Compound & Symmetry & Case & Theory & Result & expt. \\
\hline
Ga$_{2}$S$_{2}$Te & I4$_{1}$md & - & PET-OMat-S+D3(BJ) (machine-learned potential) & lowest optical phonon frequency at Γ (imaginary shown as negative) 53.58 cm-1 & - \\
ScGaO$_{3}$ & R3c & - & GW (G0W0 from PBE) & computed smallest direct gap 5.640 eV & - \\
ordered In$_{0.5}$Ga$_{0.5}$N & Pmc2$_{1}$ & - & PBE & V/N 13.7 Å³/atom & - \\
LaPd$_{5}$ & P6/mmm & (0001) plane strained biaxially by +3%, remaining dimensions unchanged & PBEsol & DOS within ~0.2 eV of E$_{F}$ 0.901 states/eV per atom & - \\
tetragonal ordered K$_{0.5}$Li$_{0.5}$HO & P-4m2 & - & RPBE+D3 & V/N 12.5 Å³/atom & - \\
L21 ZrCu$_{2}$Al & - & - & MACE-MPA-0 (machine-learned potential) & shear modulus (VRH average) 58.80 GPa; E$_{Hill}$ 154.0 GPa; C$_{11}$ 185.5 GPa; C$_{12}$ 109.0 GPa; C$_{44}$ 78.48 GPa; ν (Hill average) 0.309 & - \\
CaGeCl4 & P4/nmm & - & rev-vdW-DF2 & electron effective mass m* 0.67 m₀ & - \\
Mo10Ge3Si3 & Fmm2 & -3.6% uniaxial strain along [100] & PET-OMat-S (machine-learned potential) & elastic strain energy 20.58 meV/atom; uniaxial tensile stress (negative in compression) -12.41 GPa & - \\
AlZr$_{2}$NbO$_{8}$ & I$\bar{4}$ & - & PBEsol & V/N 10.5 Å³/atom & - \\
PdV2S4Se2 & - & sheet & PBE & nearest-neighbor distance averaged over all atoms 2.396 Å; vertical height h between the lowest and highest atoms 3.527 Å; unit-cell edge length a 3.115 Å; lattice constant b 18.21 Å; avg. NN distance at the V site (7 neighbors) 2.460 Å & - \\
NbCo & Pm-3m & +1% uniaxial strain along [111] & AM05 & net magnetic moment μ 0.00 μ_B/atom & - \\
MgTe & P63/mmc & at 8 GPa & LDA & V/N 26.4 Å³/atom & MgTe (P63mc) at ambient pressure: volume = 32.42 Å³/atom (diffraction) \\
Cu3PTe4 & I-42m & - & r2SCAN & formation energy from the elements -0.04 eV/atom & - \\
SiSn & P63mc & - & LDA & V/N 26.2 Å³/atom & - \\
InAgO & Cmme & - & PBEsol & V/N 18.0 Å³/atom & - \\
tetragonal CuI & - & uniaxial strain ∥ [110]: -2% & PBE+D3(BJ) & V/N 25.5 Å³/atom & unstrained CuI (F-43m): volume = 27.74 Å³/atom (diffraction) \\